Simulation summary

PET-MAD-S 1.6 (machine-learned potential) run on Zn4SeSPo2 (I-4) (remark: without LO-TO splitting) finished: maximum zone-center phonon frequency (no LO-TO splitting) = 272 cm^-1
PBEsol run on bismuth oxysulfide (#15) (remark: without LO-TO splitting) finished: maximum zone-center phonon frequency (no LO-TO splitting) = 476 cm^-1
r2SCAN run on CaAgSb (#216) (remark: without LO-TO splitting) finished: maximum zone-center phonon frequency (no LO-TO splitting) = 180 cm^-1
MACE-MPA-0 (machine-learned potential) run on B19 VPt (Pmma), +0.8% uniaxial strain along [010] (remark: without LO-TO splitting) finished: maximum zone-center phonon frequency (no LO-TO splitting) = 215 cm^-1
r2SCAN run on barium germanate (#148), (11-20) biaxial strain, ε∥ = +1%, ε⊥ = 0 (remark: without LO-TO splitting) finished: maximum zone-center phonon frequency (no LO-TO splitting) = 686 cm^-1
HSE06 run on CsFeF6 (#166) (remark: without LO-TO splitting) finished: maximum zone-center phonon frequency (no LO-TO splitting) = 686 cm^-1
r2SCAN run on RbTaF3 (Pm-3m) (remark: without LO-TO splitting) finished: maximum zone-center phonon frequency (no LO-TO splitting) = 441 cm^-1
r2SCAN run on PdCoO2 delafossite, -0.75% uniaxial deformation along [1-100] (remark: without LO-TO splitting) finished: maximum zone-center phonon frequency (no LO-TO splitting) = 715 cm^-1 [experiment: unstrained PdCoO2 (delafossite, R-3m): highest zone-centre phonon 730 cm⁻¹ (single crystal)]
LDA run on In2SbP (P-4m2) (remark: without LO-TO splitting) finished: maximum zone-center phonon frequency (no LO-TO splitting) = 284 cm^-1
r2SCAN run on hcp aluminum, -0.8% uniaxial deformation along [0001] (remark: without LO-TO splitting) finished: maximum zone-center phonon frequency (no LO-TO splitting) = 348 cm^-1
PBEsol run on Zr2NbCo6Sn3 (Immm) (remark: without LO-TO splitting) finished: maximum zone-center phonon frequency (no LO-TO splitting) = 232 cm^-1
PBEsol run on Cu2GeTe3 (Imm2), -1.5% uniaxial strain along [001] (remark: without LO-TO splitting) finished: maximum zone-center phonon frequency (no LO-TO splitting) = 218 cm^-1